DFT results

According to hybrid DFT (HSE06), RbFeSe<sub>2</sub> [C2/c, monoclinic] has a maximum site-projected spin moment of 3.735 μ_B. Experiment gives RbFeSe2 (C2/c) an ordered moment of 2.66 μB (for Fe, by neutron diffraction).
At the DFT (LDA) level, ScNiAs [F-43m] (on the lattice of ScPdAs) shows a maximum site-projected spin moment of 0.000 μ_B.
According to mBJ, ilmenite nickel titanate [R-3, rhombohedral] (remark: not the ground state) has a maximum site-projected spin moment of 1.788 μ_B. Experimentally, NiTiO3 (R-3) has an ordered moment of 2.3 μB (for Ni, neutron diffraction).
According to DFT (r2SCAN), CaV<sub>2</sub>O<sub>4</sub> [Fd-3m, cubic] has a maximum site-projected spin moment of 1.667 μ_B. In experiments on CaV2O4 (monoclinic distorted CaFe2O4-type, P21/c), the ordered moment is 0.97 μB (single crystal, for V, 6 K, single-crystal neutron diffraction).